Calculated properties

## SrMgC4 (Cmmm)
DFT (LDA) results
average ε_∞: 3.677
mean long-wavelength refractive index: 1.917

## Au2GaScO6 (#10)
DFT-PBEsol results
remark: doubtful
average ε_∞: 6.929
mean long-wavelength refractive index: 2.632

## Zn4S3Se (Cm)
r2SCAN+D3(BJ) results
average ε_∞: 5.606
mean long-wavelength refractive index: 2.368

## GaYF6 (#225), biaxial ε_∥ = +2%, (001) plane
DFT (LDA) results
average ε_∞: 2.063
mean long-wavelength refractive index: 1.436
birefringence Δn (n_e − n_o): -0.004

## CdNaRbO2 (#12)
DFT-r2SCAN results
average ε_∞: 3.562
mean long-wavelength refractive index: 1.887

## MgHfGeO5 (Cmc21)
DFT-PBEsol results
average ε_∞: 3.905
mean long-wavelength refractive index: 1.976

## Cd2SnSe4 (I-42m)
DFT-PBEsol results
remark: doubtful
average ε_∞: 7.816
mean long-wavelength refractive index: 2.796

## ThCs2Br2I4 (#12)
DFT-PBEsol results
average ε_∞: 3.734
mean long-wavelength refractive index: 1.932

## cubic BAs (F-43m)
DFT-PBEsol results
average ε_∞: 9.872
mean long-wavelength refractive index: 3.142
birefringence Δn (n_e − n_o): 0.000
measured: refractive index 3.02 (single crystal, at 778 nm, Brewster angle)

## indium oxide (#12), cell parameters taken from Sc2O3
r2SCAN+D3(BJ) results
average ε_∞: 4.428
mean long-wavelength refractive index: 2.104
measured: unstrained In2O3 (Ia-3): electronic permittivity 4.08 (single crystal), refractive index 1.9985 (minimum-deviation prism)

## Sr2MgBN3 (P4/mmm)
DFT-PBEsol results
remark: doubtful
average ε_∞: 6.870
mean long-wavelength refractive index: 2.621

## Ca4AsS2Cl (#139)
DFT-PBEsol results
remark: doubtful
average ε_∞: 6.077
lattice thermal conductivity (κ_xx + κ_yy + κ_zz)/3 at 300 K: 9.031 W/m-K
phonon thermal conductivity perpendicular to the c-axis at 300 K: 10.57 W/m-K
c-axis phonon thermal conductivity κ_ph at T = 300 K: 5.963 W/m-K
isotropic average of the lattice thermal conductivity tensor at 300 K in the absence of isotopic disorder: 9.232 W/m-K
mean long-wavelength refractive index: 2.465

## TiBaP2S8 (#147), under biaxial strain of +4.5% in the (0001) plane, other dimensions fixed
r2SCAN+D3(BJ)-ATM results
remark: doubtful
average ε_∞: 8.291
mean long-wavelength refractive index: 2.879

## Au2BaSiSe4 (#23)
DFT-PBEsol results
remark: doubtful
average ε_∞: 8.334
lattice thermal conductivity (κ_xx + κ_yy + κ_zz)/3 at 300 K: 0.731 W/m-K
isotropic average of the lattice thermal conductivity tensor at 300 K in the absence of isotopic disorder: 0.735 W/m-K
mean long-wavelength refractive index: 2.887

## InTlK2Cl8 (#82)
DFT-PBEsol results
average ε_∞: 2.957
mean long-wavelength refractive index: 1.720
birefringence Δn (n_e − n_o): -0.009

## ScCsS2 (#160)
DFT-PBEsol results
average ε_∞: 6.118
mean long-wavelength refractive index: 2.474
birefringence Δn (n_e − n_o): -0.209